Simulation summary

Compound & Symmetry & System & Functional & Remark & Bulk modulus B0 [GPa] & observed \\
\hline
Fe1 Rh2 Te4 & P-1, triclinic & - & PET-OMat-S (machine-learned potential) & - & 58 & - \\
Fe1 Ga5 & I4/mcm, tetragonal & - & PBEsol & - & 91 & - \\
Al5 Co2 Ta1 & I4/mmm, tetragonal & - & PBEsol & - & 157 & - \\
Fe2 Ni9 Pt1 & Cmmm, orthorhombic & - & MACE-MPA-0 (machine-learned potential) & - & 211 & - \\
Au1 Ti2 V1 & P4/mmm, tetragonal & - & HSE06 & - & 158 & - \\
Y2Pt3PdSn2 & P3m1 & - & HSE06 & - & 132 & - \\
ScAlSi2 & P-3m1 & - & PBEsol & - & 90 & - \\
Au5 Co1 & C2/m, monoclinic & - & PET-OMat-S (machine-learned potential) & - & 134 & - \\
Cs3 F3 O3 Te1 & R3, rhombohedral & - & r2SCAN & - & 33 & - \\
Ca1 S3 Sn1 & Cmcm, orthorhombic & - & PBEsol & - & 66 & - \\
Ga6 Mg1 Sc1 & P4/mmm, tetragonal & - & PBEsol & - & 70 & - \\
Ag2 N2 Ti1 & P-3m1, trigonal & - & GAM & - & 107 & - \\
Ag1 Cu2 Ga1 & P4/mmm, tetragonal & fixed AuCu2Ag cell & r2SCAN & - & 98 & - \\
Cs1 Fe1 Mn1 O6 & P-31c, trigonal & - & PET-OMat-S (machine-learned potential) & not the ground state & 41 & - \\
silver antimony ditelluride (AgSbTe2) & R-3m, rhombohedral & - & r2SCAN & - & 54 & AgSbTe2 (Fm-3m): bulk modulus 45 GPa \\
Hf3ScBi2As2 & P3m1 & - & PBEsol & - & 103 & - \\
Ca8 Co1 & Fm-3m, cubic & - & HISS & - & 18 & - \\
Al1 Ga2 In3 N3 Sb3 & P31m, trigonal & - & r2SCAN & - & 74 & - \\
TlInSn2Bi2 & P1 & - & PET-OMat-S (machine-learned potential) & - & 38 & - \\
Al3 Co1 Hf2 & P63/mmc, hexagonal & - & MACE-MPA-0 (machine-learned potential) & - & 132 & - \\
HfPtSi & P-62m & on the lattice of TiPtSi & SevenNet-l3i5 (machine-learned potential) & - & 274 & - \\
Ta5Au7 & C2/m & - & MACE-MPA-0 (machine-learned potential) & - & 195 & - \\
Cr1 Ga1 & P4/nmm, tetragonal & - & r2SCAN & - & 171 & - \\
Co5 Ni1 Ru4 & P3m1, trigonal & - & MACE-MPA-0 (machine-learned potential) & - & 219 & - \\
Cr2 Fe1 Ga1 N1 & P4/mmm, tetragonal & - & PBEsol & - & 246 & - \\
Ag2 Sn2 Sr1 & Pmmn, orthorhombic & - & r2SCAN & - & 58 & - \\
Cs2NpCl6 & Fm-3m & - & PBEsol & doubtful: the differences between the cells may be largely numerical noise or rounding & 10 & - \\
Ti4TaAl5 & P4/mmm & - & MACE-MPA-0 (machine-learned potential) & - & 136 & - \\
Al2 As3 Ga2 Sb1 & P3m1, trigonal & - & HSE06 & - & 68 & - \\
1T-titanium(IV) sulfide & P-3m1, trigonal & - & rev-vdW-DF2 & - & 42 & bulk modulus 45.9 GPa (by x-ray diffraction under pressure) \\
Hg1 Li2 S1 Si1 Te3 & Cm, monoclinic & - & PBEsol & - & 31 & - \\
aluminium tantalate (AlTaO4) & Cmcm, orthorhombic & - & r2SCAN & - & 106 & - \\